With GW (G₀W₀@PBEsol), we obtain for CuPt-ordered InAlP2 (space group R3m) (-3.6% biaxial strain in the (0001) plane) a calculated band gap of 1.49 eV. Experiment gives In0.5Al0.5P (zincblende random alloy, F-43m) a smallest direct gap of 2.6 eV (film, low-temperature optical absorption).
With GW (G₀W₀@LDA), we obtain for zinc oxide (space group P63/mmc) a calculated band gap of 2.21 eV. In the lab, ZnO (P63mc) shows a band gap of 3.3 eV (298 K).
Calculations on a 2D form of lead(II) oxide with RPBE yield a calculated band gap of 2.35 eV.
With PBE0, we obtain for Ba3NAs (space group Pm-3m) (uniaxial strain ∥ [111]: +1%, transverse dimensions constant) a calculated band gap of 0.89 eV.
With DFT (r2SCAN), we obtain for half-Heusler MgAuSn (space group F-43m) (+2.4% uniaxial strain along [110]) a calculated band gap of 0.00 eV.
With DFT (PBEsol), we obtain for elpasolite K2NaFeF6 a calculated band gap of 1.49 eV.
With DFT (PBE), we obtain for ordered In0.5Al0.5N (space group P3m1) ((0001) biaxial strain, ε = -1%) a calculated band gap of 0.87 eV. In the lab, In0.5Al0.5N (alloy, wurtzite, P63mc) shows an optical gap of 2.56 eV (film, sputtered on sapphire, degenerate n-type 10^20-10^21 cm-3, Burstein-Moss shifted).
Calculations on CoZn (space group P6/mmm) ((0001)-layered antiferromagnetic order) with DFT (PBEsol) yield a calculated band gap of 0.00 eV.
Calculations on a sheet of Sb4Se3Te3 (+0.75% uniaxial strain along a shortest lattice vector) with DFT (PBEsol) yield a calculated band gap of 0.46 eV.
With DFT (PBE), we obtain for ordered W0.5Mo0.5Al5 (space group P312) (external pressure of 8 GPa) a calculated band gap of 0.00 eV.
With DFT (PBEsol), we obtain for PbCd2F6 (space group I4/mmm) (-1.5% biaxial strain in the (001) plane) a calculated band gap of 2.58 eV.
With HSE06@PBE, we obtain for MgSnO2 (space group P4/nmm) a calculated band gap of 2.78 eV.
With DFT (PBEsol), we obtain for KNaTiO3 (space group C2/c) (uniaxial strain ∥ [010]: +1.5%) a calculated band gap of 3.65 eV.
With DFT (r2SCAN), we obtain for TaTi3Si4 (space group Pmmm) (external pressure of 1.5 GPa) a calculated band gap of 0.00 eV.
Calculations on In6P3AsSb2 (space group Pm) with r2SCAN+rVV10 yield a calculated band gap of 0.00 eV.
With B3PW91, we obtain for ordered Sn0.25Ge0.375Si0.375 (space group P3m1) (external pressure of 2 GPa) a calculated band gap of 0.00 eV.
Calculations on Sr3HfZrO7 (space group I4mm) (on the lattice of Sr3HfTiO7) with WC yield a calculated band gap of 3.33 eV.
With HSEsol, we obtain for Sc5SbSe2Te7 (space group P3m1) a calculated band gap of 0.15 eV.
With HSE06@PBE, we obtain for lithium hydride (space group P63/mmc) a calculated band gap of 2.70 eV.
With DFT (PBEsol), we obtain for HfZrTi2NbN5 (space group Imm2) (uniaxial strain ∥ [010]: -1%) a calculated band gap of 0.00 eV.
With DFT (r2SCAN), we obtain for trigonal tellurium (space group P3121) (uniaxial strain ∥ [11-20]: -0.75%) a calculated band gap of 0.49 eV. In experiments on unstrained Te (P3121), the band gap is 0.34 eV (crystalline Te).
Calculations on CdIn2Se2Te2 (space group C2) (uniaxial strain ∥ [100]: -1.5%) with mBJ yield a calculated band gap of 1.42 eV.
With DFT (PBEsol), we obtain for WVC (space group Pna21) a calculated band gap of 0.00 eV.
Calculations on AgAl (space group P-6m2) (+2.4% biaxial strain in (0001), no Poisson relaxation) with r2SCAN+D3(BJ) yield a calculated band gap of 0.00 eV.
With GW (G₀W₀@PBE), we obtain for InAlPSb (space group Pmm2) a calculated band gap of 0.67 eV.
With DFT-LDA, we obtain for Ta2Nb2C3Si (space group R3m) (uniaxial strain ∥ [0001]: +0.75%) a calculated band gap of 0.00 eV.
With DFT (r2SCAN), we obtain for cubic PbVO3 (space group Pm-3m) a calculated band gap of 0.00 eV.
With PW91, we obtain for Sr2TiRuS6 (space group I4/m) a calculated band gap of 0.00 eV.
Calculations on Y2Se2Te (space group I-4m2) with PBE0@PBE yield a calculated band gap of 2.09 eV.
With DFT-LDA, we obtain for Ba3Pb2O7 (space group I4/mmm) a calculated band gap of 0.36 eV.
With DFT-LDA, we obtain for Pb3ZrTi2O9 (space group Pmm2) a calculated band gap of 1.91 eV.
With r2SCAN+rVV10, we obtain for O1-nickel dioxide ((0001) biaxial strain, ε = +1.5%) a calculated band gap of 1.17 eV.